Simulation summary

DFT-PBEsol run on tetragonal WSi2 (I4/mmm), +1% uniaxial strain along [001] finished: near-Fermi-level density of states (DOS, window half-width ≈ 0.2 eV) = 0.091 states/eV per atom, energy difference ΔE with respect to the unstrained lattice = 2.061 meV atom⁻¹, σ (uniaxial, tension positive) = 4.986 GPa
PET-OMat-S (machine-learned potential) run on ZrPtSi (Pnma) finished: mean atomic volume = 16.5 Å³/atom [measured: volume = 16.17 Å³/atom (295 K, diffraction)]
RPBE run on cubic Ba2TiSnO6 (Fm-3m, No. 225) finished: mean atomic volume = 14.3 Å³/atom
DFT (LDA) run on ordered TiTe1.5S0.5, two-dimensional (2D) nanosheet, with the lattice vectors of Mo2Te3S (remark: doubtful) finished: vacuum work function = 4.98 eV
Stillinger-Weber (force field) run on trigonal HgCd3S2Se2 (P3m1, No. 156) finished: mean atomic volume = 26.3 Å³/atom
EAM (force field) run on cubic Ti3Fe5 (Im-3m, No. 229), biaxial ε∥ = -1%, (001) plane finished: mean atomic volume = 13.2 Å³/atom
DFT-PBE run on trigonal TiCrN2 (P3m1, No. 156), -0.75% uniaxial deformation along [0001] finished: near-Fermi-level density of states (DOS, window half-width ≈ 0.2 eV) = 0.674 states/eV per atom, ⟨vF⟩ = 3.352 10⁵ m/s, DOS spin polarization near EF = -18.97 %, maximum local spin moment = 2.100 Bohr magnetons, energy difference ΔE with respect to the unstrained lattice = 0.179 meV atom⁻¹, σ (uniaxial, tension positive) = -0.661 GPa
DFT-r2SCAN run on monoclinic ordered Al0.5In0.5N (Cm, No. 8), biaxial ε∥ = +0.75%, (001) plane (remark: without LO-TO splitting) finished: maximum zone-center phonon frequency (no LO-TO splitting) = 710 1/cm
PBE+D3(BJ) run on Sn3MgO4, two-dimensional (2D) nanosheet, +1.5% in-plane biaxial strain finished: calculated band gap = 2.53 eV
DFT-PBEsol run on orthorhombic ordered Ga0.5Al0.5P (Pmc21, No. 26) (remark: without LO-TO splitting) finished: maximum zone-center phonon frequency (no LO-TO splitting) = 434 1/cm
HSE06@PBE run on monoclinic ordered Sn0.75Ge0.25O (Cm, No. 8), under 8 GPa finished: calculated smallest direct gap = 2.130 eV
DFT-r2SCAN run on tetragonal MgSr2TeO6 (P4/mmm, No. 123), under 2 GPa finished: mean atomic volume = 12.7 Å³/atom
r²SCANh run on SnZrO3 (Pm-3m), started as Pm-3m finished: calculated smallest direct gap = 2.698 eV
vdW-DF-C09 run on rhombohedral InSb3Se6 (R3m, No. 160) finished: formation energy per atom = -0.36 eV atom⁻¹
DFT-HSE06 run on BiSbI6, sheet finished: calculated smallest direct gap = 3.098 eV
DFT-PBEsol run on rhombohedral bismuth cobaltite (BiCoO3) (R3c, No. 161), biaxial ε∥ = +2%, (0001) plane finished: lattice parameter a = 5.514 angstrom, cell length c = 12.60 angstrom, density ρ = 9.489 g/cm3, mean nearest-neighbour (NN) spacing = 2.031 angstrom, shortest center-to-vertex distance in the Co coordination polyhedron = 1.947 angstrom, maximum first-shell Co–neighbour separation r_max = 1.967 angstrom
DFT-PBEsol run on tetragonal LiLaTa2O6 (P4/mmm, No. 123) finished: mean atomic volume = 12.7 Å³/atom
DFT-PBE run on orthorhombic ZrTaSi2 (Pmmm, No. 47), under 4 GPa finished: mean atomic volume = 16.5 Å³/atom
Stillinger-Weber (force field) run on cubic ordered Cd0.5Zn0.5S (F-43m, No. 216) finished: mean atomic volume = 22.2 Å³/atom
PET-OMat-S+D3(BJ) (machine-learned potential) run on trigonal HgBe3S3Se (P3m1, No. 156) finished: formation energy per atom = -0.72 eV atom⁻¹
HSE06@PBE run on trigonal SnSi5C6 (P3m1, No. 156), +4.5% uniaxial deformation along [0001] finished: calculated band gap = 1.40 eV
DFT-r2SCAN run on Cu3Ag3Sn2 (P4mm), -4.5% biaxial strain in the (001) plane finished: strain along the (001) plane normal = 8.534 %
MACE-MPA-0 (machine-learned potential) run on titanium dioxide-II, +0.8% uniaxial deformation along [001] finished: energy difference ΔE with respect to the unstrained lattice = 0.511 meV atom⁻¹, σ (uniaxial, tension positive) = 1.919 GPa
DFT-PBEsol run on orthorhombic HfSiC2 (Pmm2, No. 25) finished: formation energy per atom = 0.40 eV atom⁻¹